Formula & Space group & Case & Theory & Remark & Calculated minimum direct band gap [eV] & experiment \\
\hline
orthorhombic PbCd$_{3}$Se$_{2}$Te$_{2}$ & Amm2, no. 38 & - & DD-RSH-CAM & - & 2.221 & - \\
rhombohedral Al$_{7}$N$_{2}$P$_{4}$As & R3m, no. 160 & - & HISS & - & 0.889 & - \\
B1 SrS & - & - & DD-r²SCANH & - & 4.691 & smallest direct gap 4.83 eV (NaCl type, single crystal, 2 K, direct gap at X point) \\
anatase HfO$_{2}$ & - & - & WC & - & 4.752 & HfO2 (monoclinic, P21/c): smallest direct gap 5.61 eV (powder, 300 K, diffuse reflectance) \\
trigonal beryllium cadmium telluride BeCd$_{2}$Te$_{3}$ & P3m1, no. 156 & (0001) biaxial strain, ε = +1.2% & evGW0@r²SCAN & - & 2.193 & - \\
trigonal Al$_{3}$PAs$_{2}$ & P3m1, no. 156 & uniaxial strain ∥ [1-100]: +1% & HSE06 hybrid DFT & - & 2.960 & - \\
HfSTe & P63mc & - & HSE06 hybrid DFT & doubtful & 1.136 & - \\
orthorhombic cesium gold zinc selenide CsAuZnSe$_{2}$ & Cmme, no. 67 & sheared by +1.12% between the [001] and [100] axes & HSE06 hybrid DFT & - & 2.817 & - \\